Simulation summary

Hf₂TiC₃ (Immm)
functional: DFT-PBEsol
volume: 11.5 Å³/atom

PtNiSe₂ (R3m)
functional: PBE+D3(BJ)
volume: 17.7 Å³/atom

ordered GaP₀.₇₅As₀.₂₅ (Amm2)
functional: GFN1-xTB (tight binding)
volume: 22.8 Å³/atom

B4N2AsP (Pm)
functional: SevenNet-0 (machine-learned potential)
volume: 9.1 Å³/atom

magnesium germanium nitride (MgGeN₂) (P3m1)
functional: PET-OMAD-S (machine-learned potential)
volume: 12.0 Å³/atom

silver niobium oxide (AgNbO₃) (R3̄)
functional: PET-OMAD-S (machine-learned potential)
volume: 13.2 Å³/atom
observed: AgNbO3 (Pbcm): volume = 12.15 Å³/atom (292 K, diffraction)

D022 tantalum trialuminide
functional: EAM (force field)
volume: 16.8 Å³/atom
observed: volume = 15.75 Å³/atom (293 K, diffraction)

zinc-blende cadmium(II) sulfide
functional: PET-OMAD-S+D3(BJ) (machine-learned potential)
volume: 24.0 Å³/atom
observed: volume = 24.81 Å³/atom (diffraction)

ordered GaTe₀.₅S₀.₅ (Pmn2₁)
functional: DFT-PBE
volume: 28.7 Å³/atom

SnGe₂SSe₂ (P3m1)
functional: DFT-PBEsol
volume: 22.4 Å³/atom

tetragonal double perovskite Sr₂GaSbO₆
functional: MACE-MPA-0+D3(BJ) (machine-learned potential)
volume: 12.4 Å³/atom

ScTaN₂O (Cmmm)
functional: DFT-r2SCAN
volume: 16.4 Å³/atom

ordered KBr₀.₂₅Cl₀.₇₅ (Pm3̄m)
functional: PET-MAD-S 1.6 (machine-learned potential)
volume: 32.4 Å³/atom

ordered Sr₀.₂₅Ca₀.₇₅Si₂ (C222)
functional: DFT-PBEsol
volume: 20.7 Å³/atom

BaCo₂As₂ (I4/mmm)
functional: DFT-PBEsol
volume: 18.8 Å³/atom

2H β-gallium(II) selenide
functional: MACE-MPA-0+D3(BJ) (machine-learned potential)
volume: 24.8 Å³/atom
observed: volume = 24.24 Å³/atom (diffraction)